1. rhombohedral ordered Ga<sub>0.4</sub>Al<sub>0.6</sub>As<sub>0.6</sub>Sb<sub>0.4</sub> (space group No. 160), (11-20) biaxial strain, ε = +3%: GGA-PBEsol unit-cell edge length a 4.229 angstrom, length of lattice vector c 52.46 angstrom, density 4.327 g/cm^3, average nearest-neighbor distance 2.548 angstrom, shortest bond length from As to its first coordination sphere 2.506 angstrom, longest As–X distance (X = first-shell neighbor) 2.580 angstrom
2. tetragonal Si<sub>3</sub>C (space group No. 115): GGA-PBE unit-cell edge length a 3.439 angstrom, length of lattice vector c 5.028 angstrom, density 2.688 g/cm^3, average nearest-neighbor distance 2.068 angstrom
3. monoclinic HfRu<sub>2</sub>IrO<sub>8</sub> (space group No. 12), +1.2% uniaxial strain parallel to [100]: LDA electronic density of states near the Fermi level (within about 0.4 eV) 0.656 states/eV per atom
4. cubic ZrPtGe (space group No. 216), external pressure of 6 GPa: GGA-PBEsol calculated min. direct gap 1.908 eV
5. K2TaNbO6 (space group R3m): PBE0 calculated band gap 4.32 eV; vs measured: KTa0.5Nb0.5O3 (alloy): band gap = 3.6 eV
6. rhombohedral NaTaO<sub>3</sub> (space group No. 161): GGA-PBEsol volume per atom 11.9 A^3/atom; vs measured: NaTaO3 (Pnma): volume = 12.54 Å³/atom (diffraction)
7. tetragonal SrPbTi<sub>2</sub>O<sub>6</sub> (space group No. 99), P4mm-ordered, unlike-pair fraction 67%: HSE (remark: doubtful: it includes the strain energy of another functional's geometry) E − E(I4mm ordering) 0.664 meV/atom
8. tetragonal Na<sub>2</sub>Ba<sub>2</sub>H<sub>3</sub>F<sub>3</sub> (space group No. 115): PBEsol+D3(BJ) (remark: doubtful) electron band mass 0.97 m0
9. rhombohedral Fe<sub>2</sub>Co<sub>3</sub>Ni<sub>3</sub> (space group No. 166): EAM (force field) lowest Γ-point phonon frequency excluding acoustic modes (imaginary reported as negative) 114.0 1/cm
10. orthorhombic Nb<sub>2</sub>CN (space group No. 38): r²SCAN electronic density of states near the Fermi level (within about 0.4 eV) 0.399 states/eV per atom
11. monoclinic AlWMo<sub>2</sub> (space group No. 10), (100) biaxial strain, ε = +0.8%: EAM (force field) volume per atom 16.5 A^3/atom
12. tetragonal Mn<sub>2</sub>CoAu (space group No. 123): GGA-PBE (remark: not the ground state) electronic density of states near the Fermi level (within about 0.2 eV) 0.471 states/eV per atom, Fermi-surface average of v<sub>F</sub> 4.950 10⁵ m/s, spin polarization ratio near the Fermi energy -20.09 %, maximum local spin moment 3.508 μB
13. perovskite KNiF<sub>3</sub>, (001) biaxial strain, ε = +3%: r²SCAN magnetization M 0.00 μB per atom
14. monoclinic RbInBr<sub>4</sub> (space group No. 14): GGA-PBEsol formation energy from the elements -1.26 eV per atom
15. cubic ordered Al<sub>0.25</sub>Ga<sub>0.75</sub>P (space group No. 215), under biaxial strain of +3% in the (001) plane, other dimensions fixed: PBE+D3(BJ) E<sub>strained</sub> − E<sub>unstrained</sub> 20.82 meV/atom, mean biaxial stress (tension positive) 5.143 GPa
16. ordered WS<sub>1.5</sub>Se<sub>0.5</sub>, 2D sheet: LDA hole conductivity effective mass (directional harmonic mean) 0.432 m0
17. rhombohedral SrAl<sub>2</sub>ZrO<sub>6</sub> (space group No. 155), external pressure of 16 GPa: revTPSS calculated band gap 3.82 eV
18. Sn3SiC4 (space group P-43m), +0.5% biaxial strain in the (001) plane: GGA-PBEsol (remark: doubtful: the k-points may have missed a band edge, or a crossing of bands) electron band mass 0.48 m0
19. hexagonal ZnSe (space group No. 194): PET-OMAD-S+D3(BJ) (machine-learned potential) volume per atom 17.8 A^3/atom; vs measured: ZnSe (F-43m): volume = 22.55 Å³/atom (diffraction)
20. rhombohedral K<sub>3</sub>NaCrCl<sub>6</sub> (space group No. 166), external pressure of 2 GPa: GGA-PBEsol volume per atom 25.5 A^3/atom
21. Ta2WSi3C6 (space group P3m1): PET-OMAD-S (machine-learned potential) volume per atom 12.0 A^3/atom
22. monoclinic ZrI<sub>4</sub> (space group No. 15), (001) biaxial strain, ε = -2.25%: GGA-PBEsol calculated band gap 1.42 eV
23. trigonal Gd<sub>2</sub>O<sub>2</sub>Se (space group No. 164), -2.4% uniaxial strain parallel to [0001]: GGA-PBE hole conductivity effective mass (directional harmonic mean) 0.688 m0, maximum local spin moment 6.770 μB, E<sub>strained</sub> − E<sub>unstrained</sub> 4.853 meV/atom, σ (uniaxial, tension positive) -3.404 GPa
24. rhombohedral ordered Ge<sub>0.2</sub>Si<sub>0.8</sub> (space group No. 160): PET-OMAD-S (machine-learned potential) volume per atom 20.5 A^3/atom